{"compound": "SmAlO3", "space_group": "Pnma, orthorhombic", "system": "temperature: 300", "method": "Boltzmann equation in PET-OMat, on a structure that the potential relaxed and DFT didn't", "Tr(κL)/3 at 300 K (BTE, ML interatomic potential) [W/m·K]": 8.22, "lattice thermal conductivity along the most conductive direction at 300 K from the Boltzmann transport equation with a machine-learned potential [W/m·K]": 9.43, "κL along the lowest-κ direction at 300 K (MLIP, BTE) [W/m·K]": 7.12, "max-to-min anisotropy ratio of the phonon thermal conductivity at 300 K from BTE calculations with a machine-learned force field": 1.33, "average lattice thermal conductivity without isotope scattering at 300 K from the Boltzmann transport equation with a machine-learned interatomic potential [W/m·K]": 8.32, "MLIP-predicted mean relative line width of the phonon modes at 300 K from the Peierls-Boltzmann equation [%]": 2.04}
{"compound": "NiCo2As2O8", "space_group": "C2/m, monoclinic", "system": "temperature: 300", "method": "Boltzmann equation in PET-OMat, on a structure that the potential relaxed and DFT didn't", "Tr(κL)/3 at 300 K (BTE, ML interatomic potential) [W/m·K]": 8.56, "lattice thermal conductivity along the most conductive direction at 300 K from the Boltzmann transport equation with a machine-learned potential [W/m·K]": 9.36, "κL along the lowest-κ direction at 300 K (MLIP, BTE) [W/m·K]": 8.15, "max-to-min anisotropy ratio of the phonon thermal conductivity at 300 K from BTE calculations with a machine-learned force field": 1.15, "average lattice thermal conductivity without isotope scattering at 300 K from the Boltzmann transport equation with a machine-learned interatomic potential [W/m·K]": 8.59, "MLIP-predicted mean relative line width of the phonon modes at 300 K from the Peierls-Boltzmann equation [%]": 1.72}
{"compound": "spinel ZnCo2O4", "system": "temperature: 300", "method": "Boltzmann equation in PET-MAD, on a structure that the potential relaxed and DFT didn't", "Tr(κL)/3 at 300 K (BTE, ML interatomic potential) [W/m·K]": 54.72, "lattice thermal conductivity along the most conductive direction at 300 K from the Boltzmann transport equation with a machine-learned potential [W/m·K]": 54.72, "κL along the lowest-κ direction at 300 K (MLIP, BTE) [W/m·K]": 54.72, "max-to-min anisotropy ratio of the phonon thermal conductivity at 300 K from BTE calculations with a machine-learned force field": 1.00, "average lattice thermal conductivity without isotope scattering at 300 K from the Boltzmann transport equation with a machine-learned interatomic potential [W/m·K]": 56.88, "MLIP-predicted mean relative line width of the phonon modes at 300 K from the Peierls-Boltzmann equation [%]": 0.34}
{"compound": "Na2PbNiO4", "space_group": "C2/m, monoclinic", "system": "temperature: 300", "method": "Boltzmann equation in PET-OMat, on a structure that the potential relaxed and DFT didn't", "Tr(κL)/3 at 300 K (BTE, ML interatomic potential) [W/m·K]": 2.92, "lattice thermal conductivity along the most conductive direction at 300 K from the Boltzmann transport equation with a machine-learned potential [W/m·K]": 3.12, "κL along the lowest-κ direction at 300 K (MLIP, BTE) [W/m·K]": 2.74, "max-to-min anisotropy ratio of the phonon thermal conductivity at 300 K from BTE calculations with a machine-learned force field": 1.14, "average lattice thermal conductivity without isotope scattering at 300 K from the Boltzmann transport equation with a machine-learned interatomic potential [W/m·K]": 2.92, "MLIP-predicted mean relative line width of the phonon modes at 300 K from the Peierls-Boltzmann equation [%]": 2.73}
{"compound": "CuPdO2", "space_group": "Pmmm", "system": "temperature: 300", "method": "Boltzmann equation in PET-MAD, on a structure that the potential relaxed and DFT didn't", "Tr(κL)/3 at 300 K (BTE, ML interatomic potential) [W/m·K]": 39.95, "lattice thermal conductivity along the most conductive direction at 300 K from the Boltzmann transport equation with a machine-learned potential [W/m·K]": 54.76, "κL along the lowest-κ direction at 300 K (MLIP, BTE) [W/m·K]": 30.82, "max-to-min anisotropy ratio of the phonon thermal conductivity at 300 K from BTE calculations with a machine-learned force field": 1.78, "average lattice thermal conductivity without isotope scattering at 300 K from the Boltzmann transport equation with a machine-learned interatomic potential [W/m·K]": 42.44, "MLIP-predicted mean relative line width of the phonon modes at 300 K from the Peierls-Boltzmann equation [%]": 0.90}
{"compound": "LaTiSbO6", "space_group": "P312", "system": "temperature: 300", "method": "Boltzmann equation in PET-MAD, on a structure that the potential relaxed and DFT didn't", "Tr(κL)/3 at 300 K (BTE, ML interatomic potential) [W/m·K]": 5.46, "lattice thermal conductivity along the most conductive direction at 300 K from the Boltzmann transport equation with a machine-learned potential [W/m·K]": 5.78, "κL along the lowest-κ direction at 300 K (MLIP, BTE) [W/m·K]": 4.81, "max-to-min anisotropy ratio of the phonon thermal conductivity at 300 K from BTE calculations with a machine-learned force field": 1.20, "average lattice thermal conductivity without isotope scattering at 300 K from the Boltzmann transport equation with a machine-learned interatomic potential [W/m·K]": 5.47, "MLIP-predicted mean relative line width of the phonon modes at 300 K from the Peierls-Boltzmann equation [%]": 1.96}
{"compound": "Sr5Cu2O8", "space_group": "P4/mnc, tetragonal", "system": "temperature: 300", "method": "Boltzmann equation in PET-MAD, on a structure that the potential relaxed and DFT didn't", "Tr(κL)/3 at 300 K (BTE, ML interatomic potential) [W/m·K]": 1.00, "lattice thermal conductivity along the most conductive direction at 300 K from the Boltzmann transport equation with a machine-learned potential [W/m·K]": 1.33, "κL along the lowest-κ direction at 300 K (MLIP, BTE) [W/m·K]": 0.83, "max-to-min anisotropy ratio of the phonon thermal conductivity at 300 K from BTE calculations with a machine-learned force field": 1.61, "average lattice thermal conductivity without isotope scattering at 300 K from the Boltzmann transport equation with a machine-learned interatomic potential [W/m·K]": 1.02, "MLIP-predicted mean relative line width of the phonon modes at 300 K from the Peierls-Boltzmann equation [%]": 6.71}
{"compound": "Cs4CdBi2", "space_group": "R-3m", "system": "temperature: 300", "method": "Boltzmann equation in PET-MAD, on a structure that the potential relaxed and DFT didn't", "Tr(κL)/3 at 300 K (BTE, ML interatomic potential) [W/m·K]": 0.25, "lattice thermal conductivity along the most conductive direction at 300 K from the Boltzmann transport equation with a machine-learned potential [W/m·K]": 0.26, "κL along the lowest-κ direction at 300 K (MLIP, BTE) [W/m·K]": 0.22, "max-to-min anisotropy ratio of the phonon thermal conductivity at 300 K from BTE calculations with a machine-learned force field": 1.17, "average lattice thermal conductivity without isotope scattering at 300 K from the Boltzmann transport equation with a machine-learned interatomic potential [W/m·K]": 0.25, "MLIP-predicted mean relative line width of the phonon modes at 300 K from the Peierls-Boltzmann equation [%]": 7.01}
{"compound": "Ca2AuP", "space_group": "Fm-3m", "system": "temperature: 300", "method": "Boltzmann equation in PET-MAD, on a structure that the potential relaxed and DFT didn't", "Tr(κL)/3 at 300 K (BTE, ML interatomic potential) [W/m·K]": 1.12, "lattice thermal conductivity along the most conductive direction at 300 K from the Boltzmann transport equation with a machine-learned potential [W/m·K]": 1.12, "κL along the lowest-κ direction at 300 K (MLIP, BTE) [W/m·K]": 1.12, "max-to-min anisotropy ratio of the phonon thermal conductivity at 300 K from BTE calculations with a machine-learned force field": 1.00, "average lattice thermal conductivity without isotope scattering at 300 K from the Boltzmann transport equation with a machine-learned interatomic potential [W/m·K]": 1.13, "MLIP-predicted mean relative line width of the phonon modes at 300 K from the Peierls-Boltzmann equation [%]": 7.33}
{"compound": "HgAl2GeAs4", "space_group": "I-42m", "system": "temperature: 300, grain: 50", "method": "Boltzmann equation in PET-MAD, on a structure that the potential relaxed and DFT didn't", "Tr(κL)/3 at 300 K (BTE, ML interatomic potential) [W/m·K]": 8.14, "lattice thermal conductivity along the most conductive direction at 300 K from the Boltzmann transport equation with a machine-learned potential [W/m·K]": 8.66, "κL along the lowest-κ direction at 300 K (MLIP, BTE) [W/m·K]": 7.10, "max-to-min anisotropy ratio of the phonon thermal conductivity at 300 K from BTE calculations with a machine-learned force field": 1.22, "average lattice thermal conductivity without isotope scattering at 300 K from the Boltzmann transport equation with a machine-learned interatomic potential [W/m·K]": 8.22, "MLIP-predicted mean relative line width of the phonon modes at 300 K from the Peierls-Boltzmann equation [%]": 0.77}
{"compound": "Ba3SrGa4Al2O12Te", "space_group": "Cm, monoclinic", "system": "temperature: 300", "method": "Boltzmann equation in PET-MAD, on a structure that the potential relaxed and DFT didn't", "Tr(κL)/3 at 300 K (BTE, ML interatomic potential) [W/m·K]": 1.06, "lattice thermal conductivity along the most conductive direction at 300 K from the Boltzmann transport equation with a machine-learned potential [W/m·K]": 1.22, "κL along the lowest-κ direction at 300 K (MLIP, BTE) [W/m·K]": 0.97, "max-to-min anisotropy ratio of the phonon thermal conductivity at 300 K from BTE calculations with a machine-learned force field": 1.25, "average lattice thermal conductivity without isotope scattering at 300 K from the Boltzmann transport equation with a machine-learned interatomic potential [W/m·K]": 1.07, "MLIP-predicted mean relative line width of the phonon modes at 300 K from the Peierls-Boltzmann equation [%]": 4.23}
{"compound": "CuRhO2", "space_group": "R-3m", "system": "temperature: 300", "method": "Boltzmann equation in PET-MAD, on a structure that the potential relaxed and DFT didn't", "Tr(κL)/3 at 300 K (BTE, ML interatomic potential) [W/m·K]": 52.55, "lattice thermal conductivity along the most conductive direction at 300 K from the Boltzmann transport equation with a machine-learned potential [W/m·K]": 54.04, "κL along the lowest-κ direction at 300 K (MLIP, BTE) [W/m·K]": 51.80, "max-to-min anisotropy ratio of the phonon thermal conductivity at 300 K from BTE calculations with a machine-learned force field": 1.04, "average lattice thermal conductivity without isotope scattering at 300 K from the Boltzmann transport equation with a machine-learned interatomic potential [W/m·K]": 53.82, "MLIP-predicted mean relative line width of the phonon modes at 300 K from the Peierls-Boltzmann equation [%]": 2.19}
{"compound": "AgGaP4", "space_group": "P41, tetragonal", "system": "temperature: 300", "method": "Boltzmann equation in PET-MAD, on a structure that the potential relaxed and DFT didn't", "Tr(κL)/3 at 300 K (BTE, ML interatomic potential) [W/m·K]": 4.78, "lattice thermal conductivity along the most conductive direction at 300 K from the Boltzmann transport equation with a machine-learned potential [W/m·K]": 5.11, "κL along the lowest-κ direction at 300 K (MLIP, BTE) [W/m·K]": 4.13, "max-to-min anisotropy ratio of the phonon thermal conductivity at 300 K from BTE calculations with a machine-learned force field": 1.24, "average lattice thermal conductivity without isotope scattering at 300 K from the Boltzmann transport equation with a machine-learned interatomic potential [W/m·K]": 4.81, "MLIP-predicted mean relative line width of the phonon modes at 300 K from the Peierls-Boltzmann equation [%]": 1.47}
{"compound": "KZnInTe3", "space_group": "P41212, tetragonal", "system": "temperature: 300", "method": "Boltzmann equation in PET-MAD, on a structure that the potential relaxed and DFT didn't", "Tr(κL)/3 at 300 K (BTE, ML interatomic potential) [W/m·K]": 0.69, "lattice thermal conductivity along the most conductive direction at 300 K from the Boltzmann transport equation with a machine-learned potential [W/m·K]": 1.18, "κL along the lowest-κ direction at 300 K (MLIP, BTE) [W/m·K]": 0.45, "max-to-min anisotropy ratio of the phonon thermal conductivity at 300 K from BTE calculations with a machine-learned force field": 2.65, "average lattice thermal conductivity without isotope scattering at 300 K from the Boltzmann transport equation with a machine-learned interatomic potential [W/m·K]": 0.70, "MLIP-predicted mean relative line width of the phonon modes at 300 K from the Peierls-Boltzmann equation [%]": 2.99}
{"compound": "TlAsS2", "space_group": "Cc, monoclinic", "system": "temperature: 300", "method": "Boltzmann equation in PET-MAD, on a structure that the potential relaxed and DFT didn't", "Tr(κL)/3 at 300 K (BTE, ML interatomic potential) [W/m·K]": 0.48, "lattice thermal conductivity along the most conductive direction at 300 K from the Boltzmann transport equation with a machine-learned potential [W/m·K]": 0.79, "κL along the lowest-κ direction at 300 K (MLIP, BTE) [W/m·K]": 0.24, "max-to-min anisotropy ratio of the phonon thermal conductivity at 300 K from BTE calculations with a machine-learned force field": 3.22, "average lattice thermal conductivity without isotope scattering at 300 K from the Boltzmann transport equation with a machine-learned interatomic potential [W/m·K]": 0.49, "MLIP-predicted mean relative line width of the phonon modes at 300 K from the Peierls-Boltzmann equation [%]": 7.05, "lab value": "TlAsS2 (P21/c): thermal conductivity = 0.95 W/(m K) (300 K)"}
{"compound": "Sr4Sb2Te", "space_group": "I-42d, tetragonal", "system": "temperature: 300", "method": "Boltzmann equation in PET-MAD, on a structure that the potential relaxed and DFT didn't", "Tr(κL)/3 at 300 K (BTE, ML interatomic potential) [W/m·K]": 1.53, "lattice thermal conductivity along the most conductive direction at 300 K from the Boltzmann transport equation with a machine-learned potential [W/m·K]": 1.64, "κL along the lowest-κ direction at 300 K (MLIP, BTE) [W/m·K]": 1.48, "max-to-min anisotropy ratio of the phonon thermal conductivity at 300 K from BTE calculations with a machine-learned force field": 1.11, "average lattice thermal conductivity without isotope scattering at 300 K from the Boltzmann transport equation with a machine-learned interatomic potential [W/m·K]": 1.54, "MLIP-predicted mean relative line width of the phonon modes at 300 K from the Peierls-Boltzmann equation [%]": 1.43}
{"compound": "MgVO2", "space_group": "P4/mmm", "system": "temperature: 300", "method": "Boltzmann equation in PET-OMat, on a structure that the potential relaxed and DFT didn't", "Tr(κL)/3 at 300 K (BTE, ML interatomic potential) [W/m·K]": 26.02, "lattice thermal conductivity along the most conductive direction at 300 K from the Boltzmann transport equation with a machine-learned potential [W/m·K]": 27.31, "κL along the lowest-κ direction at 300 K (MLIP, BTE) [W/m·K]": 23.46, "max-to-min anisotropy ratio of the phonon thermal conductivity at 300 K from BTE calculations with a machine-learned force field": 1.16, "average lattice thermal conductivity without isotope scattering at 300 K from the Boltzmann transport equation with a machine-learned interatomic potential [W/m·K]": 26.74, "MLIP-predicted mean relative line width of the phonon modes at 300 K from the Peierls-Boltzmann equation [%]": 1.15}
{"compound": "VOF", "space_group": "Pnma", "system": "temperature: 300", "method": "Boltzmann equation in PET-OMat, on a structure that the potential relaxed and DFT didn't", "Tr(κL)/3 at 300 K (BTE, ML interatomic potential) [W/m·K]": 9.49, "lattice thermal conductivity along the most conductive direction at 300 K from the Boltzmann transport equation with a machine-learned potential [W/m·K]": 16.71, "κL along the lowest-κ direction at 300 K (MLIP, BTE) [W/m·K]": 5.72, "max-to-min anisotropy ratio of the phonon thermal conductivity at 300 K from BTE calculations with a machine-learned force field": 2.92, "average lattice thermal conductivity without isotope scattering at 300 K from the Boltzmann transport equation with a machine-learned interatomic potential [W/m·K]": 9.49, "MLIP-predicted mean relative line width of the phonon modes at 300 K from the Peierls-Boltzmann equation [%]": 1.61}
{"compound": "MgNiO2", "space_group": "R-3m", "system": "temperature: 300", "method": "Boltzmann equation in PET-OMat, on a structure that the potential relaxed and DFT didn't", "Tr(κL)/3 at 300 K (BTE, ML interatomic potential) [W/m·K]": 21.18, "lattice thermal conductivity along the most conductive direction at 300 K from the Boltzmann transport equation with a machine-learned potential [W/m·K]": 22.28, "κL along the lowest-κ direction at 300 K (MLIP, BTE) [W/m·K]": 18.98, "max-to-min anisotropy ratio of the phonon thermal conductivity at 300 K from BTE calculations with a machine-learned force field": 1.17, "average lattice thermal conductivity without isotope scattering at 300 K from the Boltzmann transport equation with a machine-learned interatomic potential [W/m·K]": 22.21, "MLIP-predicted mean relative line width of the phonon modes at 300 K from the Peierls-Boltzmann equation [%]": 1.30}
{"compound": "CaFe2O4-type CaCo2O4", "system": "temperature: 300", "method": "Boltzmann equation in PET-MAD, on a structure that the potential relaxed and DFT didn't", "Tr(κL)/3 at 300 K (BTE, ML interatomic potential) [W/m·K]": 28.12, "lattice thermal conductivity along the most conductive direction at 300 K from the Boltzmann transport equation with a machine-learned potential [W/m·K]": 47.51, "κL along the lowest-κ direction at 300 K (MLIP, BTE) [W/m·K]": 17.03, "max-to-min anisotropy ratio of the phonon thermal conductivity at 300 K from BTE calculations with a machine-learned force field": 2.79, "average lattice thermal conductivity without isotope scattering at 300 K from the Boltzmann transport equation with a machine-learned interatomic potential [W/m·K]": 28.43, "MLIP-predicted mean relative line width of the phonon modes at 300 K from the Peierls-Boltzmann equation [%]": 0.60}
{"compound": "GaBO3", "space_group": "R-3c", "system": "temperature: 300", "method": "Boltzmann equation in PET-MAD, on a structure that the potential relaxed and DFT didn't", "Tr(κL)/3 at 300 K (BTE, ML interatomic potential) [W/m·K]": 15.39, "lattice thermal conductivity along the most conductive direction at 300 K from the Boltzmann transport equation with a machine-learned potential [W/m·K]": 16.27, "κL along the lowest-κ direction at 300 K (MLIP, BTE) [W/m·K]": 14.95, "max-to-min anisotropy ratio of the phonon thermal conductivity at 300 K from BTE calculations with a machine-learned force field": 1.09, "average lattice thermal conductivity without isotope scattering at 300 K from the Boltzmann transport equation with a machine-learned interatomic potential [W/m·K]": 15.69, "MLIP-predicted mean relative line width of the phonon modes at 300 K from the Peierls-Boltzmann equation [%]": 1.17}
{"compound": "Ba2MgMoO6", "space_group": "Fm-3m", "system": "temperature: 300", "method": "Boltzmann equation in PET-MAD, on a structure that the potential relaxed and DFT didn't", "Tr(κL)/3 at 300 K (BTE, ML interatomic potential) [W/m·K]": 7.41, "lattice thermal conductivity along the most conductive direction at 300 K from the Boltzmann transport equation with a machine-learned potential [W/m·K]": 7.41, "κL along the lowest-κ direction at 300 K (MLIP, BTE) [W/m·K]": 7.41, "max-to-min anisotropy ratio of the phonon thermal conductivity at 300 K from BTE calculations with a machine-learned force field": 1.00, "average lattice thermal conductivity without isotope scattering at 300 K from the Boltzmann transport equation with a machine-learned interatomic potential [W/m·K]": 7.49, "MLIP-predicted mean relative line width of the phonon modes at 300 K from the Peierls-Boltzmann equation [%]": 1.71}
{"compound": "ScAsO4", "space_group": "I41/amd, tetragonal", "system": "temperature: 300", "method": "Boltzmann equation in PET-MAD, on a structure that the potential relaxed and DFT didn't", "Tr(κL)/3 at 300 K (BTE, ML interatomic potential) [W/m·K]": 10.73, "lattice thermal conductivity along the most conductive direction at 300 K from the Boltzmann transport equation with a machine-learned potential [W/m·K]": 13.49, "κL along the lowest-κ direction at 300 K (MLIP, BTE) [W/m·K]": 9.35, "max-to-min anisotropy ratio of the phonon thermal conductivity at 300 K from BTE calculations with a machine-learned force field": 1.44, "average lattice thermal conductivity without isotope scattering at 300 K from the Boltzmann transport equation with a machine-learned interatomic potential [W/m·K]": 10.75, "MLIP-predicted mean relative line width of the phonon modes at 300 K from the Peierls-Boltzmann equation [%]": 1.55}
{"compound": "PbMg4GeV2O12", "space_group": "I-42d, tetragonal", "system": "temperature: 300", "method": "Boltzmann equation in PET-MAD, on a structure that the potential relaxed and DFT didn't", "Tr(κL)/3 at 300 K (BTE, ML interatomic potential) [W/m·K]": 1.82, "lattice thermal conductivity along the most conductive direction at 300 K from the Boltzmann transport equation with a machine-learned potential [W/m·K]": 1.95, "κL along the lowest-κ direction at 300 K (MLIP, BTE) [W/m·K]": 1.54, "max-to-min anisotropy ratio of the phonon thermal conductivity at 300 K from BTE calculations with a machine-learned force field": 1.27, "average lattice thermal conductivity without isotope scattering at 300 K from the Boltzmann transport equation with a machine-learned interatomic potential [W/m·K]": 1.82, "MLIP-predicted mean relative line width of the phonon modes at 300 K from the Peierls-Boltzmann equation [%]": 3.55}
{"compound": "Cs2HfO3", "space_group": "Cmcm", "system": "temperature: 300", "method": "Boltzmann equation in PET-MAD, on a structure that the potential relaxed and DFT didn't", "Tr(κL)/3 at 300 K (BTE, ML interatomic potential) [W/m·K]": 1.36, "lattice thermal conductivity along the most conductive direction at 300 K from the Boltzmann transport equation with a machine-learned potential [W/m·K]": 2.60, "κL along the lowest-κ direction at 300 K (MLIP, BTE) [W/m·K]": 0.71, "max-to-min anisotropy ratio of the phonon thermal conductivity at 300 K from BTE calculations with a machine-learned force field": 3.68, "average lattice thermal conductivity without isotope scattering at 300 K from the Boltzmann transport equation with a machine-learned interatomic potential [W/m·K]": 1.36, "MLIP-predicted mean relative line width of the phonon modes at 300 K from the Peierls-Boltzmann equation [%]": 5.50}
{"compound": "Al2GeO5", "space_group": "Pnma, orthorhombic", "system": "temperature: 300", "method": "Boltzmann equation in PET-MAD, on a structure that the potential relaxed and DFT didn't", "Tr(κL)/3 at 300 K (BTE, ML interatomic potential) [W/m·K]": 10.42, "average lattice thermal conductivity without isotope scattering at 300 K from the Boltzmann transport equation with a machine-learned interatomic potential [W/m·K]": 10.51, "MLIP-predicted mean relative line width of the phonon modes at 300 K from the Peierls-Boltzmann equation [%]": 1.55, "coherence (tunnelling) conductivity normalised to total κL at 300 K (BTE, MLIP force constants) [%]": 5.77, "4ph share of the total scattering rate of heat-carrying phonons at 300 K (phonon BTE with an ML potential) [%]": 13.8, "phonon mean-free-path at a normalised accumulated thermal conductivity of 0.5 at 300 K (Peierls–Boltzmann equation, ML interatomic potential) [nm]": 48.9}
{"compound": "WO2", "space_group": "Pnma, orthorhombic", "system": "temperature: 300, grain: 50", "method": "Boltzmann equation in PET-MAD, on a structure that the potential relaxed and DFT didn't", "Tr(κL)/3 at 300 K (BTE, ML interatomic potential) [W/m·K]": 22.57, "lattice thermal conductivity along the most conductive direction at 300 K from the Boltzmann transport equation with a machine-learned potential [W/m·K]": 25.33, "κL along the lowest-κ direction at 300 K (MLIP, BTE) [W/m·K]": 18.73, "max-to-min anisotropy ratio of the phonon thermal conductivity at 300 K from BTE calculations with a machine-learned force field": 1.35, "average lattice thermal conductivity without isotope scattering at 300 K from the Boltzmann transport equation with a machine-learned interatomic potential [W/m·K]": 22.82, "MLIP-predicted mean relative line width of the phonon modes at 300 K from the Peierls-Boltzmann equation [%]": 0.54}
{"compound": "CrGeAsO6", "space_group": "P312", "system": "temperature: 300", "method": "Boltzmann equation in PET-OMat, on a structure that the potential relaxed and DFT didn't", "Tr(κL)/3 at 300 K (BTE, ML interatomic potential) [W/m·K]": 20.50, "lattice thermal conductivity along the most conductive direction at 300 K from the Boltzmann transport equation with a machine-learned potential [W/m·K]": 21.96, "κL along the lowest-κ direction at 300 K (MLIP, BTE) [W/m·K]": 17.57, "max-to-min anisotropy ratio of the phonon thermal conductivity at 300 K from BTE calculations with a machine-learned force field": 1.25, "average lattice thermal conductivity without isotope scattering at 300 K from the Boltzmann transport equation with a machine-learned interatomic potential [W/m·K]": 20.91, "MLIP-predicted mean relative line width of the phonon modes at 300 K from the Peierls-Boltzmann equation [%]": 0.95}
{"compound": "MgP2", "space_group": "I4122, tetragonal", "system": "temperature: 300", "method": "Boltzmann equation in PET-MAD, on a structure that the potential relaxed and DFT didn't", "Tr(κL)/3 at 300 K (BTE, ML interatomic potential) [W/m·K]": 10.73, "lattice thermal conductivity along the most conductive direction at 300 K from the Boltzmann transport equation with a machine-learned potential [W/m·K]": 15.04, "κL along the lowest-κ direction at 300 K (MLIP, BTE) [W/m·K]": 8.58, "max-to-min anisotropy ratio of the phonon thermal conductivity at 300 K from BTE calculations with a machine-learned force field": 1.75, "average lattice thermal conductivity without isotope scattering at 300 K from the Boltzmann transport equation with a machine-learned interatomic potential [W/m·K]": 10.90, "MLIP-predicted mean relative line width of the phonon modes at 300 K from the Peierls-Boltzmann equation [%]": 0.99}
{"compound": "CsSr2I4Cl", "space_group": "Cmcm, orthorhombic", "system": "temperature: 300", "method": "Boltzmann equation in PET-MAD, on a structure that the potential relaxed and DFT didn't", "Tr(κL)/3 at 300 K (BTE, ML interatomic potential) [W/m·K]": 0.50, "lattice thermal conductivity along the most conductive direction at 300 K from the Boltzmann transport equation with a machine-learned potential [W/m·K]": 0.75, "κL along the lowest-κ direction at 300 K (MLIP, BTE) [W/m·K]": 0.29, "max-to-min anisotropy ratio of the phonon thermal conductivity at 300 K from BTE calculations with a machine-learned force field": 2.57, "average lattice thermal conductivity without isotope scattering at 300 K from the Boltzmann transport equation with a machine-learned interatomic potential [W/m·K]": 0.50, "MLIP-predicted mean relative line width of the phonon modes at 300 K from the Peierls-Boltzmann equation [%]": 4.38}
{"compound": "LiScSn", "space_group": "F-43m", "system": "temperature: 300", "method": "Boltzmann equation in PET-MAD, on a structure that the potential relaxed and DFT didn't", "Tr(κL)/3 at 300 K (BTE, ML interatomic potential) [W/m·K]": 37.77, "lattice thermal conductivity along the most conductive direction at 300 K from the Boltzmann transport equation with a machine-learned potential [W/m·K]": 37.77, "κL along the lowest-κ direction at 300 K (MLIP, BTE) [W/m·K]": 37.77, "max-to-min anisotropy ratio of the phonon thermal conductivity at 300 K from BTE calculations with a machine-learned force field": 1.00, "average lattice thermal conductivity without isotope scattering at 300 K from the Boltzmann transport equation with a machine-learned interatomic potential [W/m·K]": 39.62, "MLIP-predicted mean relative line width of the phonon modes at 300 K from the Peierls-Boltzmann equation [%]": 1.04}
{"compound": "Sr2CaHgHf2ZrTiO12", "space_group": "P1", "system": "temperature: 300", "method": "Boltzmann equation in PET-MAD, on a structure that the potential relaxed and DFT didn't", "Tr(κL)/3 at 300 K (BTE, ML interatomic potential) [W/m·K]": 1.69, "lattice thermal conductivity along the most conductive direction at 300 K from the Boltzmann transport equation with a machine-learned potential [W/m·K]": 1.78, "κL along the lowest-κ direction at 300 K (MLIP, BTE) [W/m·K]": 1.58, "max-to-min anisotropy ratio of the phonon thermal conductivity at 300 K from BTE calculations with a machine-learned force field": 1.12, "average lattice thermal conductivity without isotope scattering at 300 K from the Boltzmann transport equation with a machine-learned interatomic potential [W/m·K]": 1.70, "MLIP-predicted mean relative line width of the phonon modes at 300 K from the Peierls-Boltzmann equation [%]": 4.38}